When Hf3V2C4N [R3m, No. 160] is calculated with DFT (PBEsol), the density of states within about 0.2 eV of the Fermi energy is 0.315 states/eV per atom.
When Ba3La6CoIr2 [P-31m] is calculated with DFT (PBEsol), the minimum optical phonon frequency ω_min at the Γ point (imaginary modes negative) is 24.45 cm-1.
When CdMnSSe [Pmm2, No. 25] (spins alternating (010) planes) is calculated with DFT (r2SCAN), the maximum site-projected spin moment is 4.194 μ_B.
When In2GaAlP4 [R3m, No. 160] (+0.8% biaxial strain in the (0001) plane) is calculated with PET-OMAD-S (machine-learned potential), the cell volume per atom is 23.1 Å³/atom.
We ran HSE03 on CuBiS2 [I-42d, No. 122] and found that its calculated electronic band gap is 0.95 eV. In the lab, CuBiS2 (Pnma) shows a band gap of 1.65 eV.
We ran DFT (PBEsol) on AuNiS2 [P2/c, No. 13] and found that its avg. NN distance at the Ni site (6 neighbors) is 2.266 angstrom.
We ran vdW-DF-cx on Al2B3As3Sb2 [Imm2] (+3% uniaxial strain along [010]) and found that its calculated electronic band gap is 0.00 eV.
We ran DFT (PBEsol) on Sr2HfPbO6 [R3, No. 146] and found that its crystal density is 7.737 g/cm3, its average nearest-neighbor distance is 2.158 angstrom, its a is 5.864 angstrom and its avg. NN distance at the Hf site (6 neighbors) is 2.068 angstrom.
When WMn2In [P4/mmm, No. 123] is calculated with rMS-RPBEl, the density of states within about 0.2 eV of the Fermi energy is 0.650 states/eV per atom, the mean Fermi velocity ⟨vF⟩ is 2.967 10⁵ m/s, the spin polarization P close to the Fermi level is 15.42 % and the maximum site-projected spin moment is 3.070 μ_B.
When L12 TiCo3 [Pm-3m, No. 221] (+1.5% uniaxial strain along [111]) is calculated with DFT (PBEsol) (remark: doubtful), the net magnetic moment μ is 0.65 μB/atom.
We ran MACE-MPA-0 (machine-learned potential) on Re6CoNi [P-6m2, No. 187] and found that its formation energy is 0.05 eV atom⁻¹.
We ran DFT (r2SCAN) on YScSe2O6F2 [Pm, No. 6] (+1.6% biaxial strain in the (010) plane) and found that its strain energy is 3.474 meV/atom and its ⟨σ∥⟩ (tension positive) is 2.592 GPa.
We ran DFT (r2SCAN) on ErAgTe2 [P-421m, No. 113] (at 1 GPa) and found that its density of states within about 0.2 eV of the Fermi energy is 1.014 states/eV per atom, its spin polarization P close to the Fermi level is -97.00 % and its maximum site-projected spin moment is 2.899 μ_B.
When Sr2HfNbS6 [P4/mmm, No. 123] is calculated with hybrid DFT (HSE06) (remark: doubtful: it includes the strain energy of another functional's geometry), the formation energy is -1.62 eV atom⁻¹.
When Cu3Au-type TiPt3 (-0.5% uniaxial strain along [001]) is calculated with PET-OMAD-S (machine-learned potential), the cell volume per atom is 14.8 Å³/atom. When unstrained TiPt3 (Pm-3m) is measured, the volume is 14.80 Å³/atom (diffraction).
We ran DFT (r2SCAN) on Pb3WO6 [Fm-3m, No. 225] (at 3 GPa) and found that its a is 8.540 angstrom, its crystal density is 9.614 g/cm3 and its average nearest-neighbor distance is 2.179 angstrom.
When IrSi2 [Fm-3m, No. 225] is calculated with DFT (r2SCAN), the cell volume per atom is 15.3 Å³/atom.
We ran PET-OMat-S (machine-learned potential) on Y6Si2PTe3 [C2/m] (+2% biaxial strain in the (001) plane) and found that its cell volume per atom is 27.6 Å³/atom.
When Mg2WMo [P4mm] is calculated with MACE-MPA-0 (machine-learned potential), the elastic stiffness coefficient c44 is 33.03 GPa, the Poisson's ratio (Voigt–Reuss–Hill average) is 0.310, the polycrystalline longitudinal elastic wave velocity vl is 4.541 km/s, the transverse sound velocity vt of the polycrystalline aggregate is 2.383 km/s and the Debye temperature from elastic constants is 302.4 K.
We ran HSE06+BSE on Sb2TeO6 [Ccce, No. 68] and found that its ground-state direct-exciton binding energy is 0.324 eV.
We ran PET-OMat-S (machine-learned potential) on Y2GaAl [P4/mmm] and found that its cell volume per atom is 23.1 Å³/atom.
We ran rMS-RPBEl on BaSrLaBiO6 [Cm, No. 8] and found that its threshold energy for strong absorption (10 per micrometer) is 3.199 eV, its 589 nm reflectivity is 14.81 %, its n(589 nm) is 2.251, its optical constant k at λ = 589 nm is 0.000, its n(193 nm) is 2.993 and its optical constant k at λ = 193 nm is 1.162.
When Ta3Au5 [P4/mmm] is calculated with DFT (PBEsol), the density of states within about 0.2 eV of the Fermi energy is 0.755 states/eV per atom.
We ran MACE-MPA-0 (machine-learned potential) on InAl5NSb5 [P3m1, No. 156] (remark: without LO-TO splitting) and found that its ω_max(Γ) is 684 cm-1.
When Sr6In2O [Fm-3m, No. 225] is calculated with TM, the density of states within about 0.2 eV of the Fermi energy is 1.198 states/eV per atom.
We ran r²SCAN-L on Mn5Tl2Al [I4/mmm, No. 139] (remark: not the ground state; doubtful: it includes the strain energy of another functional's geometry) and found that its formation energy is 0.29 eV atom⁻¹.
When Cd3SbCl3 [Pm, No. 6] is calculated with MS-PBEl, the harmonic average of the effective mass of holes over crystal directions is 0.244 m_0.
We ran DFT (PBEsol) on In2Ge2Te7 [C2/m, No. 12] and found that its density of states within about 0.4 eV of the Fermi energy is 0.245 states/eV per atom.
When UGeSe [I4/mmm, No. 139] (+1% uniaxial strain along [001]) is calculated with DFT (r2SCAN), the net magnetic moment μ is 0.69 μB/atom.
We ran DFT (PBEsol) on Hf3VCo4 [P4/mmm, No. 123] (+2% biaxial strain in the (001) plane, other dimensions held) (remark: doubtful) and found that its strain energy is 12.60 meV/atom.
When TaMnNi2 [P4/mmm, No. 123] is calculated with DFT (r2SCAN), the cell volume per atom is 12.5 Å³/atom.
When C2H5N11O2 [P-1] (at 3 GPa) is calculated with rVV10, the cell volume per atom is 9.1 Å³/atom. Experimentally, C2H5N11O2 (P-1) at ambient pressure has a volume of 10.44 Å³/atom (153 K, diffraction).